Li2MgPb in P63/mmc, #194, (10-10) plane strained biaxially by +2.4%; DFT-HSE06; theoretical bandgap 0.0 eV
AlGa3N4 in Pm, #6, (001) plane strained biaxially by -3%; GW (G0W0 from PBE); theoretical bandgap 3.7 eV; vs measured: Al0.25Ga0.75N (alloy, amorphous): optical gap = 4.1 eV (film, from transmission cutoff near 300 nm, UV-visible transmission)
Al5CuNi2Ru2 in P2/m, #10, +2.4% [001] uniaxial strain; DFT-PBE; theoretical bandgap 0.0 eV
N2OTi2 in Cmc21, #36, +2% [100] uniaxial strain; HSE03; theoretical bandgap 3.0 eV
GeO6Si2 in C2, #5, (001) plane strained biaxially by -0.8%; GLLB-SC; theoretical bandgap 8.1 eV
rhombohedral perovskite Br3CsGe, (0001) plane strained biaxially by -1%; GW (G0W0 from PBE); theoretical bandgap 2.6 eV
Cl3La2N in Ibam, #72, (001) plane strained biaxially by +1%; HSE06@PBE; theoretical bandgap 4.8 eV
Ge3Si in P3m1, #156; PBE0; theoretical bandgap 1.4 eV
NaPSn in P63mc, #186, (10-10) plane strained biaxially by +3%; DFT-PBE; theoretical bandgap 0.5 eV; vs measured: unstrained NaPSn (P63mc): band gap = 0.95 eV (powder, diffuse reflectance)
HfO4Ti in Pmn21, #31, (001) plane strained biaxially by +0.75%; DFT-PBE; theoretical bandgap 3.3 eV; vs measured: HfO4Ti (orthorhombic, Pbcn): optical gap = 3.42 eV (nanostructure, nanocrystalline sputtered film, allowed indirect transition, optical transmission)
O2V in P42/mnm, #136, constrained to the TaO2 lattice; DFT-PBEsol; theoretical bandgap 0.0 eV; vs measured: unstrained O2V (P21/c): band gap = 0.6 eV
Br3ClNa4 in Pm-3m, #221, pressurized to 2 GPa; DFT-HSE06; theoretical bandgap 5.8 eV
zircon (O4SiZr); rev-vdW-DF2; theoretical bandgap 4.5 eV; vs measured: band gap = 7.1 eV (estimate from synchrotron-excited luminescence spectra)
MoSe4W in P-6m2, #187, constrained to the WMoS4 lattice; r2SCAN+rVV10; theoretical bandgap 0.8 eV; vs measured: Mo0.5W0.5Se2 (monolayer, P63/mmc): optical gap = 1.57 eV (monolayer, 300 K, photoluminescence)
Ag2BiNbO6 in R-3; optB88-vdW (remark: doubtful: the gap is so narrow that the bands may be crossed or inverted); theoretical bandgap 0.1 eV
Ba2O6TiZr in P4/mmm, #123; PBE+U; theoretical bandgap 2.2 eV; vs measured: Ba2O6TiZr (alloy, Pm-3m): band gap = 3.3 eV (diffuse reflectance)
Hf3Se2Te6W in P3m1, #156; DFT-PBE; theoretical bandgap 0.0 eV
O3SiZn in C2/m, #12, -2.25% [010] uniaxial strain; DFT-PBE; theoretical bandgap 2.9 eV
Al2AsP in R3m, #160, (0001)-plane biaxial strain: +3.6%, cell clamped out of plane; WC; theoretical bandgap 1.3 eV
NbO5Ta in P2/m, #10, (001) plane strained biaxially by -2.4%; HSE06@PBE; theoretical bandgap 4.8 eV
K3PS2Se2 in Fmm2, #42; DFT-r2SCAN; theoretical bandgap 2.5 eV
Al2N4ScY in Pmm2, #25; GW (G0W0 from PBE); theoretical bandgap 1.8 eV
Ge2N2O in Cmc21, #36; PBE0; theoretical bandgap 5.1 eV
Mo3Se8W, 2D slab; DFT-r2SCAN (remark: doubtful: the gap is so narrow that the bands may be crossed or inverted); theoretical bandgap 0.0 eV
AlC2Zr3 MAX phase in P63/mmc, #194; DFT-PBEsol; theoretical bandgap 0.0 eV
RbSe6Te2 in R-3m, #166, pressurized to 2 GPa; rev-vdW-DF2; theoretical bandgap 0.0 eV
AsGa3PSb in Cm, #8; DFT-HSE06; theoretical bandgap 0.9 eV
GeO3Sn in Amm2, #38; DFT-PBEsol; theoretical bandgap 0.9 eV
Zr2S3Te in P3m1, -1.5% biaxial strain in the (0001) plane; DFT (LDA); theoretical bandgap 0.0 eV
Nb2W in P-3m1, #164; DFT-PBEsol; theoretical bandgap 0.0 eV
anatase (O2Ti), (001) plane strained biaxially by -1%; DFT-PBEsol; theoretical bandgap 2.2 eV; vs measured: unstrained O2Ti (anatase, I41/amd): band gap = 3.2 eV
CoV3 in Pm-3n, #223; revTPSS; theoretical bandgap 0.0 eV